Formula & Space group & Case & Method & Remark & Result & experimental value \\
\hline
GaAl$_2$N$_3$ & P3m1 & - & PET-OMat-S (machine-learned potential) & - & average volume per atom 11.0 Å^3/atom & - \\
MnAl (manganese aluminum) & Pm-3m & - & DFT-LDA & not the ground state & maximum local spin moment 1.633 μB & MnAl (τ, P4/mmm): ordered moment 1.94 μB (for Mn) \\
ZrPtSn & F-43m & - & GGA-PBEsol & - & bulk modulus B$_0$ 149 GPa & - \\
ordered GaP$_{0.2}$As$_{0.8}$ & R3m & - & GGA-PBEsol & - & theoretical minimum direct band gap 0.622 eV & GaP0.2As0.8 (alloy, F-43m): band gap 1.67 eV (polycrystal, 1e+17 carriers per cm³, 300 K, direct, electroreflectance) \\
TaOTe & Pmn2$_1$ & at 5 GPa & GGA-PBE & - & density of states within about 0.2 eV of the Fermi energy 0.585 states/eV per atom & - \\
MnNiP$_2$S$_6$ & C2 & -2.4% biaxial strain in the (001) plane & rev-vdW-DF2 & - & unit-cell parameter a 5.742 Å; unit-cell parameter b 9.957 Å; length of lattice vector c 6.656 Å; volumetric mass density 3.346 g cm⁻³; mean nearest-neighbour distance 2.118 Å; minimum distance from S to its nearest neighbors 2.031 Å & - \\
MgFeClBr3 & - & sheet & WC & - & density of states within about 0.2 eV of the Fermi energy 0.692 states/eV per atom; spin polarization near the Fermi level -100 %; maximum local spin moment 3.539 μB & - \\
MgCr$_4$Se$_8$ & R3m & - & MACE-MPA-0 (machine-learned potential) & doubtful & average volume per atom 21.8 Å^3/atom & - \\
TaNbCN & P4/mmm & - & GGA-PBEsol & - & average volume per atom 10.7 Å^3/atom & - \\
HfZrGe2O8 & C2/m & +1.5% uniaxial strain along [010], other dimensions held & GGA-PBE & - & theoretical VBM–CBM gap 1.28 eV & - \\
Sr3CrMn2O9 & R3m & - & r2SCAN meta-GGA & - & theoretical k-mesh bandgap (can be wider than the actual bandgap, values under 0.1 eV given as 0) 0.21 eV & - \\
antifluorite lithium telluride & - & -3% uniaxial strain along [001] & GW (G₀W₀@PBE) & - & theoretical VBM–CBM gap 3.58 eV & - \\
Ba$_3$Zr$_3$Sn$_2$C$_2$ & P-4m2 & - & PBE+rVV10L & - & density of states within about 0.2 eV of the Fermi energy 0.623 states/eV per atom & - \\
L10 CoPd & - & - & GGA-PBEsol & - & formation energy per atom 0.09 eV/atom & - \\
InB$_5$N$_6$ & P3m1 & - & RPBE+D3 & - & theoretical VBM–CBM gap 0.00 eV & - \\
TiCoAgAl & P4mm & -1.2% biaxial strain in the (001) plane & MACE-MPA-0 (machine-learned potential) & without LO-TO splitting & highest Γ-point phonon frequency 291 cm-1 & - \\
Cd$_2$PCl & R3m & +2.4% biaxial strain in the (0001) plane & PET-OMat-S (machine-learned potential) & - & strain energy 9.095 meV atom⁻¹; half-trace of the in-plane stress tensor (compression negative) 1.955 GPa & - \\
Sn$_2$WTeS$_8$ & Pmm2 & - & r2SCAN meta-GGA & doubtful: it includes the strain energy of another functional's geometry & formation energy per atom -0.08 eV/atom & - \\
Si5C3 & Pm & - & MEAM (force field) & - & average volume per atom 12.6 Å^3/atom & - \\
MnFe$_3$Ge$_8$ & C222 & +2% uniaxial strain along [010] & DFT-LDA & - & density of states within about 0.4 eV of the Fermi energy 0.585 states/eV per atom; spin polarization near the Fermi level -18.86 %; maximum local spin moment 1.177 μB; strain energy 4.163 meV atom⁻¹; σ$_{uniaxial}$ (tensile > 0) 4.965 GPa & - \\
γ-silicon nitride & - & -0.5% biaxial strain in the (001) plane & CHGNet 0.3.0 (machine-learned potential) & - & average volume per atom 8.4 Å^3/atom & unstrained Si3N4 (P63/m): volume 10.40 Å³/atom (295 K, diffraction) \\
LiH (lithium hydride) & Fm-3m & -0.8% uniaxial strain along [111] & GGA-PBEsol & - & direction-averaged optical dielectric constant 4.731; n$_{avg}$ (long-wavelength limit, mean over directions) 2.175; birefringence (n$_e$ − n$_o$) 0.000; minimum optical phonon frequency ω$_{min}$ at the Γ point (imaginary modes negative) 627.4 cm-1 & unstrained LiH (Fm-3m): refractive index 1.9847 (at 589.2 nm, 298 K, prism refraction); unstrained LiH (NaCl type, Fm-3m): electronic permittivity 3.6 (infrared reflectivity oscillator fit) \\
LuCo4B & P6/mmm & - & GGA-PBE & - & theoretical k-mesh bandgap (can be wider than the actual bandgap, values under 0.1 eV given as 0) 0.00 eV & - \\
Ba$_2$TiSnO$_6$ & P4/mmm & +3% biaxial strain in the (001) plane & GGA-PBEsol & - & lattice strain perpendicular to the (001) planes -1.781 % & - \\